Computed values

crystal; space group; case; method; result; measured
ordered Ga0.6Al0.4P0.6As0.4; R3m, No. 160; -; PET-OMAD-S (machine-learned potential); "wavenumber of the lowest-lying optical phonon at the Brillouin zone centre (negative if imaginary) 49.61 cm⁻¹; mean phonon thermal conductivity κph at a temperature of 300 K 26.44 W/m·K; phonon thermal conductivity κph in the plane normal to c at 300 K 31.15 W/m·K; c-axis lattice thermal conductivity at 300 K 17.02 W/m·K; direction-averaged lattice contribution to the thermal conductivity at 300 K with every element isotopically pure 26.84 W/m·K"; -
CaFeMnGe2; I-4m2, No. 119; -; PET-OMat-S (machine-learned potential); wavenumber of the lowest-lying optical phonon at the Brillouin zone centre (negative if imaginary) 107.2 cm⁻¹; -
KAsF6; R-3, No. 148; uniaxial ε_[0001] = +3%, ε⊥ = 0; DFT-r2SCAN; "wavenumber of the lowest-lying optical phonon at the Brillouin zone centre (negative if imaginary) 62.62 cm⁻¹; relative permittivity εr (electronic contribution, averaged over directions) 1.938; directionally averaged long-wavelength refractive index 1.392; optical anisotropy Δn (ne − no) 0.009"; -
BaRaPd2O6; P3m1, No. 156; -; DFT-PBEsol; "wavenumber of the lowest-lying optical phonon at the Brillouin zone centre (negative if imaginary) 73.34 cm⁻¹; relative permittivity εr (electronic contribution, averaged over directions) 5.694; directionally averaged long-wavelength refractive index 2.386; optical anisotropy Δn (ne − no) 0.654"; -
Ta2V3Cr; R-3m, No. 166; fixed Zr2V3Cr cell; DFT-PBEsol; wavenumber of the lowest-lying optical phonon at the Brillouin zone centre (negative if imaginary) 136.4 cm⁻¹; -
EuRhSi; P4/nmm, No. 129; -; DFT-PBEsol; wavenumber of the lowest-lying optical phonon at the Brillouin zone centre (negative if imaginary) 91.88 cm⁻¹; -
K3Ag3P2; R-3m, No. 166; -; r2SCAN+D4; "wavenumber of the lowest-lying optical phonon at the Brillouin zone centre (negative if imaginary) 69.21 cm⁻¹; relative permittivity εr (electronic contribution, averaged over directions) 6.941; directionally averaged long-wavelength refractive index 2.635"; -
Cs2InBiCl6; Fm-3m, No. 225; -; WC; wavenumber of the lowest-lying optical phonon at the Brillouin zone centre (negative if imaginary) -38.87 cm⁻¹; -
AgCuC2; C2/m; on the lattice of AgCuO2; DFT-PBEsol; wavenumber of the lowest-lying optical phonon at the Brillouin zone centre (negative if imaginary) -310.3 cm⁻¹; -
ordered Ga0.5Al0.5P0.75Sb0.25; R3m, No. 160; -; MACE-MPA-0 (machine-learned potential); wavenumber of the lowest-lying optical phonon at the Brillouin zone centre (negative if imaginary) 50.72 cm⁻¹; -
Zn2SnSiO6; R3; +3.6% biaxial strain in the (11-20) plane, other dimensions held; DFT-PBEsol; "wavenumber of the lowest-lying optical phonon at the Brillouin zone centre (negative if imaginary) 81.24 cm⁻¹; relative permittivity εr (electronic contribution, averaged over directions) 4.875; directionally averaged long-wavelength refractive index 2.208"; -
YNbO4; P2/c, No. 13; +2.4% uniaxial deformation along [100]; DFT-PBEsol; wavenumber of the lowest-lying optical phonon at the Brillouin zone centre (negative if imaginary) 143.2 cm⁻¹; -
TiCu2; P6/mmm, No. 191; -; DFT (LDA); wavenumber of the lowest-lying optical phonon at the Brillouin zone centre (negative if imaginary) 80.23 cm⁻¹; -
beta-Si3N4; P63/m; -2.25% uniaxial strain along [11-20], other dimensions held; DFT-r2SCAN; "wavenumber of the lowest-lying optical phonon at the Brillouin zone centre (negative if imaginary) 174.0 cm⁻¹; relative permittivity εr (electronic contribution, averaged over directions) 3.983; directionally averaged long-wavelength refractive index 1.996"; "unstrained Si3N4 (P63/m): electronic permittivity = 4; unstrained Si3N4 (β, P63/m): refractive index = 2.11 (at 589 nm, along c)"
ordered Ge0.625Si0.375; Cm, No. 8; (010) in-plane biaxial strain of +2%; Tersoff (force field); wavenumber of the lowest-lying optical phonon at the Brillouin zone centre (negative if imaginary) 120.2 cm⁻¹; -
ordered Al2SnTe0.5S0.5; I-4, No. 82; -; DFT-PBEsol; wavenumber of the lowest-lying optical phonon at the Brillouin zone centre (negative if imaginary) 57.81 cm⁻¹; -